{"compound": "SrAu", "space_group": "R-3m", "method": "r²SCAN+SOC", "computed band gap [eV]": 0.00}
{"compound": "TaNbV", "space_group": "Imma", "method": "PBEsol", "formation energy [eV per atom]": 0.04}
{"compound": "omega-Nb", "space_group": "P6/mmm", "system": "+3% uniaxial strain along [1-100], other dimensions held", "method": "r²SCAN+rVV10", "computed band gap [eV]": 0.00, "observed": "unstrained Nb (Im-3m): band gap = 0 eV (a metal, no gap)"}
{"compound": "InGa5As6", "space_group": "P3m1", "method": "r2SCAN", "lowest zone-centre optic mode frequency (negative when imaginary) [1/cm]": 36.08}
{"compound": "Nb3MoS8", "space_group": "R3m", "system": "-1.5% biaxial strain in the (0001) plane", "method": "HSE06+D3(BJ)", "density of states N(E) averaged over approximately EF ± 0.4 eV [states/eV per atom]": 0.431, "E_strain [meV/atom]": 7.358, "average in-plane stress (σxx + σyy)/2 (tensile > 0) [GPa]": -4.606}
{"compound": "SnSi2Ge3", "space_group": "P3m1", "system": "-0.5% biaxial strain in the (0001) plane", "method": "PBEsol", "strain along the (0001) plane normal [%]": 0.241}
{"compound": "CaLaPt4", "space_group": "F-43m", "method": "LDA (VWN)", "density of states N(E) averaged over approximately EF ± 0.2 eV [states/eV per atom]": 0.752}
{"compound": "Pb4CdSTe4", "space_group": "R-3m", "system": "-1.6% biaxial strain in the (0001) plane", "method": "PBEsol", "remark": "without LO-TO splitting", "maximum zone-center phonon frequency (no LO-TO splitting) [1/cm]": 191}
{"compound": "MgCdZn3S5", "space_group": "R3m", "method": "PBEsol", "lowest zone-centre optic mode frequency (negative when imaginary) [1/cm]": 33.34, "average electronic part of the relative permittivity": 5.709, "directionally averaged long-wavelength refractive index": 2.389}
{"compound": "PdIn2", "space_group": "Fm-3m", "method": "r2SCAN", "atomic volume [Å3/atom]": 21.8}
{"compound": "ScAl3N4", "space_group": "P3m1", "system": "+1% biaxial strain in the (0001) plane, other dimensions held", "method": "PET-MAD-S 1.6 (machine-learned potential)", "E_strain [meV/atom]": 3.014, "average in-plane stress (σxx + σyy)/2 (tensile > 0) [GPa]": 4.159}
{"compound": "Al2NP", "space_group": "P3m1", "system": "at 5 GPa", "method": "PBEsol", "lowest zone-centre optic mode frequency (negative when imaginary) [1/cm]": 141.4}
{"compound": "Mg2ScPd3", "space_group": "P4/mmm", "method": "HSE12", "atomic volume [Å3/atom]": 16.6}
{"compound": "MgZnO2", "space_group": "C2/m", "system": "at 10 GPa", "method": "PBEsol", "lowest zone-centre optic mode frequency (negative when imaginary) [1/cm]": 149.6, "average lattice thermal conductivity at 300 K [W m⁻¹ K⁻¹]": 12.64, "mean phonon thermal conductivity κph at 300 K, excluding phonon-isotope scattering [W m⁻¹ K⁻¹]": 12.94}
{"compound": "MnNi2", "space_group": "C2/m", "method": "r2SCAN", "remark": "not the ground state; without LO-TO splitting", "maximum zone-center phonon frequency (no LO-TO splitting) [1/cm]": 290}
{"compound": "TiWS2Te2", "space_group": "P-6m2", "method": "r²SCAN+rVV10", "lowest zone-centre optic mode frequency (negative when imaginary) [1/cm]": 30.21}
{"compound": "BaAuCuZn", "space_group": "R3m", "method": "TM", "atomic volume [Å3/atom]": 23.4}
{"compound": "NbPdGe", "space_group": "P63/mmc", "method": "PBEsol", "formation energy [eV per atom]": -0.43}
{"compound": "AlBiS2", "space_group": "P2/c", "method": "SCAN", "remark": "doubtful: it includes the strain energy of another functional's geometry", "formation energy [eV per atom]": -0.88}
{"compound": "zinc silicon diarsenide", "space_group": "R3m", "method": "PBEsol+D3(BJ)", "atomic volume [Å3/atom]": 21.0}
{"compound": "BaPdSnSi2", "space_group": "I4mm", "method": "WC", "atomic volume [Å3/atom]": 22.0}
{"compound": "GaAl2P2As", "space_group": "P3m1", "system": "+1% uniaxial strain along [11-20]", "method": "PBEsol", "lowest zone-centre optic mode frequency (negative when imaginary) [1/cm]": 66.54, "average lattice thermal conductivity at 300 K [W m⁻¹ K⁻¹]": 37.01, "lattice thermal conductivity perpendicular to the c axis at 300 K [W m⁻¹ K⁻¹]": 41.52, "lattice contribution to the c-axis thermal conductivity at 300 K [W m⁻¹ K⁻¹]": 28.00, "mean phonon thermal conductivity κph at 300 K, excluding phonon-isotope scattering [W m⁻¹ K⁻¹]": 37.50}
{"compound": "V6IrAl", "space_group": "Pm-3", "method": "MS-B86bl", "atomic volume [Å3/atom]": 13.5}
{"compound": "Sc2AsTe", "space_group": "P63/mmc", "method": "PET-OMat-S (machine-learned potential)", "atomic volume [Å3/atom]": 23.0}
{"compound": "K2NiF4-type Ba2ZrO4", "system": "at 9 GPa", "method": "SOGGA", "atomic volume [Å3/atom]": 15.4, "observed": "Ba2ZrO4 (I4/mmm) at ambient pressure: volume = 17.16 Å³/atom (diffraction)"}
{"compound": "Sn2Pb2S3Se", "space_group": "Cm", "method": "r2SCAN", "formation energy [eV per atom]": -0.55}
{"compound": "NiCo2Ge2", "space_group": "P3m1", "method": "HSE03", "lowest zone-centre optic mode frequency (negative when imaginary) [1/cm]": 92.55}
{"compound": "ZrCu2Ni2Ga", "space_group": "Imm2", "system": "-0.5% biaxial strain in the (001) plane", "method": "PBEsol", "lowest zone-centre optic mode frequency (negative when imaginary) [1/cm]": 68.59}
{"compound": "ZnBr2", "space_group": "P42/nmc", "method": "rVV10", "highest Γ-point phonon frequency of the simulation cell [1/cm]": 241.4}
{"compound": "Ca2MgS3", "space_group": "P-3m1", "method": "r2SCAN", "atomic volume [Å3/atom]": 21.2}
{"compound": "CdMn2TiO6", "space_group": "R3", "method": "PBEsol+SOC", "maximum site-projected spin moment [μ_B]": 4.309, "maximum absolute local orbital moment [μ_B]": 0.021}
{"compound": "CaMg2NP", "space_group": "P4/mmm", "method": "MN15", "computed lowest direct bandgap [eV]": 2.639, "median photon energy of the optical transitions [eV]": 6.502}